HSE06 run on CsCdSb in P6̄m2 finished: calculated Eg^dir = 0.78 eV
r²SCAN run on MnIr₃ in P6₃/mmc finished: formation enthalpy = -0.20 eV/atom
HSE06 run on HfSeS in R3m finished: calculated band-gap energy = 1.44 eV
HSE06 run on LiCaSb in P6₃mc finished: calculated Eg^dir = 1.71 eV
r²SCAN run on SrCdHf₂O₆ in Pmc2₁ finished: cell volume per atom = 13.0 Å³ per atom
r2SCAN+rVV10 run on RbCrTe2 in P-3m1 finished: cell volume per atom = 30.6 Å³ per atom
r²SCAN run on Eu₃Y₃O₂N₄ in P4/mmm (remark: the magnetic order is undecided) finished: magnetic moment per atom = 0.00 μB/atom
r²SCAN run on α-CuAlCl₄ finished: crystallographic density Dx = 2.61 g/cm^3, ΔE vs. competing phases = -22 meV atom⁻¹, E_coh = 3.51 eV/atom
r²SCAN run on SrPd₂AuZn₂ in Imma finished: crystallographic density Dx = 9.28 g/cm^3, E_coh = 3.35 eV/atom, DOS at EF = 0.372 per eV per atom
HSE06 run on TlSbSe2 in P-1 finished: calculated Eg^dir = 1.43 eV, calculated Eg^SOC = 1.27 eV [experiment: TlSbSe2 (monoclinic, P21): band gap 0.82 eV (single crystal)]
DD-r2SCANH with spin-orbit coupling run on Sr₂HfO₄ in Cmce finished: DD-r2SCANH minimum direct gap minus fundamental gap = 0.01 eV
r²SCAN run on Cs₂AgF₅ in C2/m finished: crystallographic density Dx = 4.78 g/cm^3, E_coh = 3.20 eV/atom
evGW0 from r2SCAN run on BaB₂O₄ in P2₁/c finished: minimum vertical QP gap in eigenvalue-only self-consistent GW with fixed W (evGW0) = 8.86 eV
r²SCAN run on MnCoSi in P6̄2m finished: largest site-resolved magnetic moment = 3.33 μB, volume magnetization μ0M = 1.37 T, abs(P(EF)) = 72 %, E(lowest non-FM order) − E(FM) = 94 meV per magnetic atom [experiment: MnCoSi (TiNiSi type, Pnma): ordered moment 3 μB (for Mn, approximate)]
r²SCAN run on MgCo₂Sn in Fm3̄m finished: formation enthalpy = 0.04 eV/atom
r²SCAN run on Mn₂Ni₆H in P4/mmm finished: magnetic moment per atom = 1.21 μB/atom
r²SCAN run on RbCu₃PdO₆ in P3̄m1 (remark: the magnetic order is undecided) finished: magnetic moment per atom = 0.18 μB/atom
r2SCAN+rVV10 run on DyScS₃ in R32 finished: crystallographic density Dx = 4.38 g/cm^3, ΔE vs. competing phases = 57 meV atom⁻¹
HSE06 run on TlTaSe₃ in Pnma finished: calculated band-gap energy = 0.81 eV
PBE run on Cs₂Se in P4₂/mnm finished: cell volume per atom = 62.2 Å³ per atom
r²SCAN run on BaP₂N₄ in P6₃22 finished: formation enthalpy = -0.98 eV/atom
r²SCAN run on KBaGeSi₃ in P2₁ finished: cell volume per atom = 25.5 Å³ per atom
r2SCAN+rVV10 run on LiEuPSe₄ in Ama2 finished: calculated band-gap energy = 0.12 eV [experiment: band gap 2.0 eV]
r²SCAN run on MoSi2-type Au2Al in I4/mmm finished: K0 = 150 GPa
r2SCAN+rVV10 run on CsAuClF₂ in C2/m finished: crystallographic density Dx = 5.35 g/cm^3, ΔE vs. competing phases = 45 meV atom⁻¹
r²SCAN run on LiAgMnTe2 in P-42m finished: calculated Eg^dir = 1.14 eV
r2SCAN+U run on TlMnO₃ in C2/m finished: magnetic moment per atom = 0.00 μB/atom
r2SCAN+U+rVV10 run on W2HI2Br3 in Ama2 finished: cell volume per atom = 31.2 Å³ per atom
r²SCAN run on CrV2O6 in P42/mnm finished: magnetic moment per atom = 0.44 μB/atom
PBEsol+DMFT at 600 K run on LiCr2O4 in Pmc21, double counting: following, kelvin: 600 finished: magnetic-ion character at the poorer band edge in DMFT, set to 0 if gapless or if a wide band determines the gap = 62 %, DMFT lasting moment m averaged over the Cr sites = 2.4 μB
r2SCAN+U run on orthorhombic PrMnO₃ finished: crystallographic density Dx = 6.63 g/cm^3, DOS at EF = 0.034 per eV per atom
r²SCAN run on Ta₄FeP in I422 finished: crystallographic density Dx = 14.39 g/cm^3, E_coh = 7.15 eV/atom, DOS at EF = 0.37 per eV per atom [experiment: Ta4FeP (Nb4CoSi type, P4/mcc): density 14.45 g/cm³ (X-ray density, X-ray diffraction)]